Simulation summary

Pb5C3Ge2 (P3m1, no. 156), at p = 1.5 GPa; PBEsol; calculated band gap: 0.0 eV
ordered Mg0.25Cd0.25Hg0.5Te (Pmm2, no. 25), uniaxially strained by -1.5% along [001]; r2SCAN (remark: doubtful); calculated band gap: 0.7 eV
TiFeAs (P-62m); PBEsol; calculated band gap: 0.0 eV
ZrRuSi2 (Pmc2_1, no. 26); PW91; calculated band gap: 0.0 eV
ε-indium monoselenide, -0.8% biaxial strain parallel to (0001); HSE06@PBE; calculated band gap: 1.1 eV; vs experiment: unstrained InSe (P-6m2): band gap 1.31 eV (4 K, near-band-edge photoluminescence peak)
ordered AlP0.5As0.25Sb0.25 (Cm, no. 8); LDA; calculated band gap: 0.7 eV
ordered Sc0.25Ga0.25Al0.5N (P-42m, no. 111), at p = 15 GPa; GW (G₀W₀@PBE); calculated band gap: 4.4 eV
Mn3IrN (P-4m2, no. 115), -2.4% [100] uniaxial strain, lateral dimensions fixed; PBE; calculated band gap: 0.0 eV